Calculated properties

Bi2In4NP (P3m1, trigonal), at 8 GPa by PBEsol -> volume 22.2 Å³/atom
ScGa3Al3N7 (Cm) by r2SCAN -> volume 11.4 Å³/atom
Ga4V5 (I4/mmm, tetragonal) by PET-OMat-S (machine-learned potential) -> volume 14.3 Å³/atom
Pb5SSe2Te2 (R3m, rhombohedral) by PBEsol -> volume 29.7 Å³/atom
neptunium (Im-3m, cubic) by HSE06 -> volume 16.6 Å³/atom [expt.: Np (Pnma): volume 19.22 Å³/atom (diffraction)]
krypton (Fm-3m, cubic), at 8 GPa by rVV10 -> volume 28.4 Å³/atom
AlGa2SbSe3 (Cm, monoclinic) by PET-MAD-S 1.6 (machine-learned potential) -> volume 27.2 Å³/atom
Sc2CI2 (P-3m1), -1% biaxial strain in the (0001) plane by rev-vdW-DF2 -> volume 22.6 Å³/atom
Ni5LiP (P4/mmm), +3% uniaxial strain along [110] by PBEsol -> volume 11.0 Å³/atom
MoS8W2 (P-3m1, trigonal) by r2SCAN+D3(BJ) (remark: doubtful: it relaxed to a cell whose proportions differ from the given one's by over 8%) -> volume 23.2 Å³/atom
Mg2Mn2S3Se (R-3m, rhombohedral) by PBEsol (remark: not the ground state) -> volume 17.4 Å³/atom
Ga4In2P3Sb3 (P3m1, trigonal) by r2SCAN -> volume 26.3 Å³/atom
Au3Mo (R-3m, rhombohedral) by AM05 -> volume 16.4 Å³/atom
C6F4I2 (P21/c, monoclinic), at 1 GPa by rVV10 -> volume 16.2 Å³/atom [expt.: C6F4I2 (P21/c) at ambient pressure: volume 17.39 Å³/atom (180 K, diffraction)]
NaZnBi (P4/nmm) by r2SCAN -> volume 25.7 Å³/atom
ordered Mg0.75Cd0.25S (P-43m, cubic) by r2SCAN -> volume 23.2 Å³/atom
Fe6InSi (R-3m) by PBEsol -> volume 11.8 Å³/atom
Fe3Pd3Pt2Ni2 (Pm) by SevenNet-l3i5 (machine-learned potential) -> volume 13.7 Å³/atom
ditantalum pentoxide (Pmmn, orthorhombic) by PBEsol -> volume 13.8 Å³/atom [expt.: Ta2O5 (Pmmm): volume 12.73 Å³/atom (diffraction)]
Mg2MoN3 (C2/c, monoclinic) by AM05 -> volume 11.9 Å³/atom
FeO6Sr2Ta (Fm-3m, cubic) by PBEsol -> volume 12.5 Å³/atom [expt.: FeO6Sr2Ta (P21/c): volume 12.57 Å³/atom (diffraction)]
Ag5Pt3 (R-3m, rhombohedral) by rMS-RPBEl -> volume 16.1 Å³/atom
C5H5NTe3 (P-1, triclinic) by rVV10 -> volume 15.1 Å³/atom
Al2B4PSb5 (P3m1, trigonal) by PET-OMAD-S (machine-learned potential) -> volume 19.8 Å³/atom